Formula  System  Functional  Mean atomic volume [Å³/atom]  experimental value
ilmenite-type ZnGeO₃  +1.2% (0001) biaxial strain  r2SCAN  10.0  -
InSb-I  -  SCAN  34.5  volume = 33.98 Å³/atom (diffraction)